| compound | space group | case | functional | remark | highest zone-center phonon frequency [cm⁻¹] | experiment |
|---|---|---|---|---|---|---|
| Y2ScPt6Pd3 | C2/m | +1.5% biaxial strain in the (010) plane, other dimensions held | PET-MAD-S 1.6 (machine-learned potential) | without LO-TO splitting | 200 | - |
| alpha-PbO2-type germanium(IV) oxide | Pbcn | - | hybrid DFT (HSE06) | without LO-TO splitting | 834 | GeO2 (rutile-type, P42/mnm): highest zone-centre phonon = 873 cm⁻¹ (300 K, micro-Raman spectroscopy) |